CdZn2Te3 (space group P3m1) by Stillinger-Weber (force field) -> elastic constant C44 16.99 GPa
InGaAl₂O₆ (space group R3, no. 146), R3 ordering, 62% unlike pairs by PBEsol -> formation energy -2.44 eV per atom
ZrSi₇C₈ (space group P3m1, no. 156) by r2SCAN -> computed band gap 1.04 eV
MgZnSiGeO₆ (space group R3, no. 146), (0001) biaxial strain, ε = -3% by r2SCAN (remark: doubtful) -> hole mass (harmonic mean over directions) 1.851 m_e
ordered W₀.₆Mo₀.₄ (space group Fmmm, no. 69) by PBE -> lattice constant a 3.175 Å, lattice constant b 4.495 Å, lattice constant c 22.46 Å, density 15.40 g/cm³, mean distance to the nearest neighbour 2.745 Å
Al2BN3, sheet, -1% biaxial strain in its plane by HSE06@PBE -> computed smallest direct gap 4.428 eV
Cu₆SbAsSe₈ (space group Amm2, no. 38), (001) biaxial strain, ε = -0.75% by PBEsol -> density of states within about 0.4 eV of the Fermi level 0.386 states/eV per atom, energy relative to the unstrained cell 0.535 meV/atom, mean in-plane stress, positive in tension -0.521 GPa
ordered Ga₀.₂Al₀.₈Sb (space group Imm2, no. 44), (010) biaxial strain, ε = -1.5% by PET-OMAD-S (machine-learned potential) -> volume 28.4 Å³ per atom
VCoSi (space group Pnma, no. 62), biaxially strained by +1% in the (001) plane, cell otherwise fixed by PBE -> mean distance to the nearest neighbour 2.347 Å, shortest distance from Co to its first shell of neighbours 2.257 Å, longest distance from Co to its first shell of neighbours 2.295 Å
Al2SeS, sheet, -2% biaxial strain in its plane by PBE (remark: doubtful) -> electron affinity 3.95 eV
ordered In₀.₂₅Ga₀.₇₅Se (space group P3m1, no. 156), uniaxial strain ∥ [112̄0]: -1.5% by PBE0@PBE -> computed band gap 2.05 eV
Cs₂TiCl₃Br₃ (space group R3m, no. 160) by HSE06 -> computed band gap 2.85 eV
aluminum tantalate (space group P4̄m2, no. 115), 16 GPa by r2SCAN (remark: doubtful) -> hole mass (harmonic mean over directions) 1.112 m_e
Zn2SSe (space group P3m1), +1.6% biaxial strain in the (0001) plane, other dimensions held by PBEsol -> hole mass (harmonic mean over directions) 0.325 m_e, energy relative to the unstrained cell 4.905 meV/atom, mean in-plane stress, positive in tension 2.504 GPa
Ge₂Si (space group C2/m, no. 12) by PBEsol -> lattice constant a 17.24 Å, lattice constant b 3.961 Å, lattice constant c 7.921 Å, density 4.375 g/cm³, mean distance to the nearest neighbour 2.401 Å, β of the conventional cell 103.3 °
FeCoF4 (space group Cmmm), -2.4% uniaxial strain along [010], other dimensions held by SevenNet-0 (machine-learned potential) (remark: without LO-TO splitting) -> highest zone-center phonon 457 cm⁻¹
Ga₂AlAsSb₂ (space group I4̄m2, no. 119) by RPBE -> volume 22.9 Å³ per atom
Li₄TiCO₆ (space group C2, no. 5) by r2SCAN -> hole mass (harmonic mean over directions) 2.032 m_e
BiCrS₂Br₂ (space group Pmm2, no. 25), uniaxial strain ∥ [010]: +1.2% by rev-vdW-DF2 -> longest distance from Br to its first shell of neighbours 2.911 Å, mean transverse strain -0.589 %
ordered In₀.₅Ga₀.₅Se, free-standing 2D crystal, -1.6% in-plane uniaxial strain perpendicular to the shortest lattice vector by PBE -> lowest optical phonon at the zone centre (negative if imaginary) 44.19 cm⁻¹
YSc2InN4 (space group I4/mmm), -4.5% uniaxial strain along [110] by mBJ -> computed smallest direct gap 1.409 eV
merenskyite (palladium ditelluride), (0001) biaxial strain, ε = +0.8% by MACE-MPA-0 (machine-learned potential) -> volume 25.6 Å³ per atom; vs experiment: unstrained PdTe2 (P-3m1): volume 23.90 Å³/atom (113 K, diffraction)
aluminum dichloride (space group Pnna, no. 52), keeping the GaCl₂ lattice by PBE -> computed smallest direct gap 3.431 eV
tetragonal tungsten disilicide (space group I4/mmm, no. 139), uniaxial strain ∥ [001]: -2% by PET-OMat-S (machine-learned potential) (remark: without LO-TO splitting) -> highest zone-center phonon 459 cm⁻¹; vs experiment: WSi2 (I4/mmm): highest zone-centre phonon 450 cm⁻¹ (film, Raman scattering)
Co2PtPd (space group Pmmm), +1.5% biaxial strain in the (001) plane by PBEsol -> density of states within about 0.2 eV of the Fermi level 1.180 states/eV per atom, mean Fermi velocity 3.100 10⁵ m/s, spin polarisation near the Fermi level -68.30 %, largest spin moment on one atom 1.863 μB, mean in-plane stress, positive in tension 6.463 GPa
rutile NbO2 (space group P42/mnm), at 12 GPa by PBEsol -> volume 11.1 Å³ per atom; vs experiment: NbO2 (I41/a) at ambient pressure: volume 11.72 Å³/atom (diffraction)
rhombohedral arsenic, uniaxial strain ∥ [11̄00]: -1.2% by PBE+D3(BJ) (remark: without LO-TO splitting) -> highest zone-center phonon 241 cm⁻¹; vs experiment: unstrained As (R-3m): highest zone-centre phonon 257 cm⁻¹ (A1g mode, crystalline arsenic, Raman)
Ta₃VO₁₀ (space group Amm2, no. 38) by PBE -> longest distance from V to its first shell of neighbours 1.958 Å
B20 nickel monosilicide, uniaxial strain ∥ [111]: +2.4% by MACE-MPA-0 (machine-learned potential) -> volume 11.3 Å³ per atom; vs experiment: unstrained NiSi (Pnma): volume 12.15 Å³/atom (diffraction)
IrCu₅Al₆ (space group Pmmm, no. 47) by r2SCAN -> formation energy -0.36 eV per atom
ordered Mg₀.₇₅Zn₀.₂₅O (space group P4/mmm, no. 123) by PBE -> density 4.306 g/cm³, mean distance to the nearest neighbour 2.125 Å, lattice constant a 3.023 Å, lattice constant c 8.539 Å, shortest distance from Zn to another atom 2.137 Å
Au₂Ag (space group P6₃/mmc, no. 194) by PBE -> formation energy 0.02 eV per atom